Calculated properties

| Compound | Space group | experimental value | Theory | Result |
|---|---|---|---|---|
| Ca2CuFeO3Se | P4/nmm | Ca2CuFeO3Se (P-42m): ordered moment = 4.02 μB (for Fe, 8 K, neutron powder diffraction) | r²SCAN | largest atomic magnetic moment 3.60 μ_B; Js 0.00 T; energy of the lowest non-ferromagnetic order relative to the ferromagnetic state -268 meV per magnetic atom |
| scandium tungsten carbide (ScWC) | P4/nmm | - | PBE | largest atomic magnetic moment 0.06 μ_B; Js 0.03 T; absolute spin polarisation at the Fermi level 41 %; energy of the lowest non-ferromagnetic order relative to the ferromagnetic state 0.7 meV per magnetic atom |
| spinel CoFe2O4 | Fd-3m | saturation magnetisation = 0.53 T (spinel, 300 K) | PBE | largest atomic magnetic moment 3.27 μ_B; Js 0.80 T; absolute spin polarisation at the Fermi level 4 %; energy of the lowest non-ferromagnetic order relative to the ferromagnetic state -56 meV per magnetic atom |
| Y2MnS4 | Cmc21 | - | r2SCAN+rVV10 | largest atomic magnetic moment 4.32 μ_B; Js 0.00 T; energy of the lowest non-ferromagnetic order relative to the ferromagnetic state -12 meV per magnetic atom |
| intermetallic GdAg2 | I4/mmm | - | PBE | largest atomic magnetic moment 7.00 μ_B; Js 0.00 T; absolute spin polarisation at the Fermi level 0.0 %; energy of the lowest non-ferromagnetic order relative to the ferromagnetic state -10 meV per magnetic atom |
| MnO2 | Pa-3 | MnO2 (rutile, P42/mnm): ordered moment = 2.34 μB (for Mn, neutron scattering) | r2SCAN+U | largest atomic magnetic moment 2.63 μ_B; Js 0.00 T; energy of the lowest non-ferromagnetic order relative to the ferromagnetic state -25.6 meV per magnetic atom |
| rhenium(V) chloride | I4/m | - | r2SCAN+rVV10 | largest atomic magnetic moment 1.07 μ_B; Js 0.00 T; energy of the lowest non-ferromagnetic order relative to the ferromagnetic state -17 meV per magnetic atom |
| Br1 Ca1 Fe1 O2 | P4/nmm | - | r2SCAN+rVV10 | largest atomic magnetic moment 3.63 μ_B; Js 0.00 T; energy of the lowest non-ferromagnetic order relative to the ferromagnetic state -120.9 meV per magnetic atom |